{"formula": "Cl8K6Mn", "sg": "No. 225", "xc": "HSE06", "highest spin magnetic moment among all atomic sites [Bohr magnetons]": 4.511}
{"formula": "Mn2S4Si olivine", "xc": "PBE", "remark": "not the ground state", "highest spin magnetic moment among all atomic sites [Bohr magnetons]": 4.554}
{"formula": "ferroelectric LiO3Ta", "case": "neutral Ta antisite on the Li site (TaLi), 40-atom cell", "xc": "PBEsol", "remark": "doubtful", "highest spin magnetic moment among all atomic sites [Bohr magnetons]": 0.386}
{"formula": "MnTe(11-20) surface", "sg": "No. 194", "case": "8.3 Å film", "xc": "HSEsol", "remark": "not the ground state", "highest spin magnetic moment among all atomic sites [Bohr magnetons]": 4.410}
{"formula": "K2MgMnF6", "sg": "C2/m", "case": "(110) surface, 9.3 Å film", "xc": "LDA", "highest spin magnetic moment among all atomic sites [Bohr magnetons]": 4.856}
{"formula": "A-type Gd2O3(0001) surface", "case": "17.5 Å film", "xc": "r2SCAN+rVV10", "highest spin magnetic moment among all atomic sites [Bohr magnetons]": 6.753}
{"formula": "thortveitite-type Mn2O7V2", "xc": "PBE", "remark": "not the ground state", "highest spin magnetic moment among all atomic sites [Bohr magnetons]": 3.825, "observed": "Mn2O7V2 (alpha, triclinic, P-1): ordered moment 5.19 μB (single crystal, for Mn, 4 K, single-crystal neutron diffraction refinement)"}
{"formula": "Mn2Na14O9", "sg": "No. 147", "xc": "r2SCAN", "highest spin magnetic moment among all atomic sites [Bohr magnetons]": 4.345}
{"formula": "H3Mg3N", "sg": "No. 221", "case": "neutral Mg vacancy (VMg), 56-atom cell", "xc": "r2SCAN+D3(BJ)", "highest spin magnetic moment among all atomic sites [Bohr magnetons]": 0.393}
{"formula": "CdIrO6Sr3", "sg": "No. 167", "xc": "HSE06", "highest spin magnetic moment among all atomic sites [Bohr magnetons]": 0.460}
{"formula": "V2AlO4", "sg": "Imma", "xc": "HSE06", "highest spin magnetic moment among all atomic sites [Bohr magnetons]": 2.459}
{"formula": "orthorhombic GdO3Sc", "xc": "PBE", "highest spin magnetic moment among all atomic sites [Bohr magnetons]": 6.788}
{"formula": "CrPS4", "sg": "No. 12", "case": "two-dimensional (2D) nanosheet, 2 layers", "xc": "HSE06", "highest spin magnetic moment among all atomic sites [Bohr magnetons]": 3.065}
{"formula": "Co2TiSnO6", "sg": "R3", "xc": "PBEsol", "highest spin magnetic moment among all atomic sites [Bohr magnetons]": 2.558}
{"formula": "AlGaN2", "sg": "No. 156", "case": "neutral Al vacancy (VAl), 36-atom cell", "xc": "PBE", "highest spin magnetic moment among all atomic sites [Bohr magnetons]": 0.657}
{"formula": "double perovskite MoO6Sr2Zn", "sg": "No. 87", "case": "vanadium substituting for Mo, 1 in 4", "xc": "r2SCAN+D3(BJ)-ATM", "highest spin magnetic moment among all atomic sites [Bohr magnetons]": 0.093}
{"formula": "C8Si7Sn", "sg": "No. 160", "case": "N substituting for C (NC) (site 7 of 8), 12.5% N", "xc": "SCAN", "highest spin magnetic moment among all atomic sites [Bohr magnetons]": 0.214}
{"formula": "CoFe(11-20) surface", "sg": "No. 166", "case": "6.2 Å film", "xc": "PBEsol", "highest spin magnetic moment among all atomic sites [Bohr magnetons]": 2.879}
{"formula": "K2MnS2", "sg": "No. 72", "xc": "r2SCAN+rVV10", "remark": "not the ground state", "highest spin magnetic moment among all atomic sites [Bohr magnetons]": 4.341, "observed": "ordered moment 2.279 μB (orthorhombic K2MnS2 type, single crystal, for Mn, 4 K, single-crystal neutron diffraction)"}
{"formula": "GaS", "case": "neutral S antisite on the Ga site (SGa) in a sheet, 36-atom cell", "xc": "LDA", "highest spin magnetic moment among all atomic sites [Bohr magnetons]": 0.492}
{"formula": "MnSe", "sg": "No. 166", "xc": "r2SCAN", "highest spin magnetic moment among all atomic sites [Bohr magnetons]": 4.360}
{"formula": "GdInO3", "sg": "No. 12", "xc": "PBEsol", "highest spin magnetic moment among all atomic sites [Bohr magnetons]": 6.879}
{"formula": "Ni4TiSiO8", "sg": "F-43m", "xc": "PBE", "highest spin magnetic moment among all atomic sites [Bohr magnetons]": 1.560}
{"formula": "KTiPBr", "sg": "R3m", "case": "(11-20) surface, 5.7 Å film", "xc": "LDA", "remark": "doubtful: the cells may differ in a second way, such as a distortion that only some of them made, so their differences needn't come from the stated change", "highest spin magnetic moment among all atomic sites [Bohr magnetons]": 0.478}